Computed values

The (1 1 1) face of cubic HgAg3 [Pm-3m] (9.4 Å film) was studied in DFT-LDA, where its WF equals 4.98 eV. Within DFT-LDA, the (11-20) face of hexagonal MoSiC2 [P63mc] (7.8 Å film) is found to have a calculated VBM–CBM gap of 0.00 eV. rhombohedral ordered Hg0.8Zn0.2Se0.2Te0.8 [R3m] was studied in PET-OMat-S (machine-learned potential), where its frequency of the lowest Γ-point optical mode (negative values denote imaginary frequencies) equals 18.53 cm-1. Mg substituting for Ga in InGaSe2 [P-6m2] (1 in 8) was studied in PBE+D3(BJ), where its calculated width of the largest electronic gap close to E_F equals 0.298 eV and its calculated energy of the lowest unoccupied state relative to the highest occupied state equals 0.000 eV. An ultrathin sheet of trigonal VS2 (vanadium disulfide) [P-3m1] (3 layers) was studied in r2SCAN meta-GGA, where its WF equals 5.62 eV. Within r2SCAN+D3(BJ), a sheet of Hf4ZrSe10 [C2/m] (1 layer) is found to have a CBM depth below vacuum of 5.00 eV. Within DFT-LDA, an ultrathin sheet of trigonal ordered InSe0.5S0.5 [P3m1] (1 layer) (remark: doubtful) is found to have a valence band maximum below the vacuum level of 6.30 eV. cubic AlSb (aluminum antimonide) [F-43m] was studied in DFT (PBE), where its formation energy from the elements equals -0.17 eV/atom. Experimentally, it has a formation enthalpy of -50.4 kJ/mol. A silicon-on-phosphorus substitution (Si_P) (next to 4 Al) in trigonal ordered In0.25Ga0.25Al0.5P [P3m1] (25% Si) was studied in DFT (PBEsol), where its a equals 3.906 Å, its cell parameter along the c axis equals 13.39 Å, its mean dopant–neighbour distance over the 4 closest atoms equals 2.498 Å and its atomic volume change ΔΩ/Ω_0 equals 2.744 %. Within DFT (PBEsol), a neutral vacancy on the germanium sublattice (V_Ge) (site 1 of 3) in monoclinic ordered Sn0.5Ge1.5SiN4 [Pm] (28-atom cell, from the pure elements) (remark: doubtful: it includes the strain energy of another functional's geometry) is found to have a formation energy E_f of 8.62 eV. A neutral H interstitial in Zr2PdNiSn2 [R3m] (24-atom cell, from the pure elements) was studied in DFT-LDA (remark: doubtful: it includes the strain energy of another functional's geometry), where its formation energy E_f equals 0.18 eV. Within DFT (PBEsol), neutral carbon at an interstitial site (C_i) in trigonal TaSi2 (tantalum disilicide) [P3112] (27-atom cell) is found to have a displacement d_max of the most displaced host atom of 0.337 Å. Within PBE+D3(BJ), a neutral F vacancy in cubic K2SiF6 [Fm-3m] (36-atom cell) is found to have a net spin magnetization integrated over the cell of 1 Bohr magnetons and a max. atomic spin moment m_s of 0.093 Bohr magnetons. Within DFT (PBE), the (010) surface of Ta2O5 [Pmmn] (19.5 Å film) is found to have a valence band maximum below the vacuum level of 5.32 eV. rhombohedral ordered In0.8Al0.2P [R3m] was studied in r2SCAN+SOC, where its calculated width of the largest electronic gap close to E_F equals 1.367 eV and its calculated energy of the lowest unoccupied state relative to the highest occupied state equals 1.367 eV. Experimentally, In0.8Al0.2P (P63mc) has a band gap of 1.8 eV (nanostructure, 300 K, broad cathodoluminescence peak assigned to the shell). The (0 0 1) face of cubic MgO (magnesium oxide) [Fm-3m] (4.2 Å film) was studied in PBE+D3(BJ), where its calculated VBM–CBM gap equals 3.32 eV. In experiments on bulk MgO (Fm-3m), the band gap is 7.8 eV (direct). Within DFT (PBE), the (0 0 1) face of delta-hafnium nitride (9.0 Å film) (remark: doubtful: it includes the strain energy of another functional's geometry) is found to have a surface energy per unit area of 1.43 J m⁻². Within AM05, the (1 1 0) face of cubic MgLiSn [F-43m] (4.5 Å film) is found to have a DOS within ~0.2 eV of E_F of 0.793 states/eV per atom. Within PET-OMat-S (machine-learned potential), monoclinic ordered InAs0.25P0.75 [Cm] is found to have a formation energy from the elements of -0.22 eV/atom. Within r2SCAN meta-GGA, a neutral vacancy on the selenium sublattice (V_Se) in a sheet of GeSe (germanium selenide) (36-atom cell) is found to have a CBM depth below vacuum of 3.67 eV. The (10-10) face of wurtzite zinc oxide (11.4 Å film) was studied in DFT (PBEsol), where its CBM depth below vacuum equals 4.64 eV. Experiment gives it an electron affinity of 4.6 eV ((10-10) face). Within PET-OMat-S+D3(BJ) (machine-learned potential), the (11-20) surface of MgCd2Zn2Te5 [R3m] (6.7 Å film) is found to have a surface energy per unit area of 0.41 J m⁻². The (1 0 0) face of rutile tin dioxide [P42/mnm] (7.2 Å film) was studied in DFT (PBEsol), where its CBM depth below vacuum equals 6.36 eV. In experiments on SnO2 (P42/mnm), the electron affinity is 4.8 eV. Within optB88-vdW, rhombohedral InAlO3 [R3c] is found to have an effective mass of electrons of 0.29 m_e. Neutral interstitial tellurium (Te_i) in trigonal ordered MoSSe0.5Te0.5 [P3m1] (24-atom cell, from the pure elements) was studied in DFT (PBEsol) (remark: doubtful: it includes the strain energy of another functional's geometry), where its formation energy E_f equals 3.27 eV. Within rSCAN, a (110)-oriented film of Mo (molybdenum) (about 9 Å thick) is found to have a WF of 4.73 eV. A neutral vacancy on the tantalum sublattice (V_Ta) in cubic TaWMo2 [Fm-3m] (32-atom cell) was studied in DFT (PBEsol), where its mean outward NN displacement Δr around the defect equals -0.048 Å and its displacement d_max of the most displaced host atom equals 0.048 Å. Zn substituting for In in GaInO3 [R32] (1 in 8) was studied in PBE0, where its net spin magnetization integrated over the cell equals 1 Bohr magnetons and its max. atomic spin moment m_s equals 0.120 Bohr magnetons. The (1 1 0) face of tetragonal HfTi2N2O [I4mm] (6.5 Å film) was studied in DFT (PBEsol), where its WF equals 2.35 eV. The (0 1 0) face of orthorhombic SnS (tin monosulfide) [Pnma] (8.0 Å film) was studied in r2SCAN meta-GGA, where its calculated VBM–CBM gap equals 1.33 eV. Measurements on bulk SnS (orthorhombic (GeS-type, Pnma)) find a band gap of 1.16 eV (single crystal, 20 K, x-polarised optical absorption). The (0 0 1) face of orthorhombic Sr2PdO3 [Immm] (12.7 Å film) was studied in HSE06@PBE, where its valence band maximum below the vacuum level equals 4.09 eV. Within r2SCAN meta-GGA, Si substituting for In (site 4 of 8) in In8Te3Se3S2 [P3m1] (12.5% Si) (remark: doubtful) is found to have a net spin magnetization integrated over the cell of 0.203 Bohr magnetons and a max. atomic spin moment m_s of 0.051 Bohr magnetons.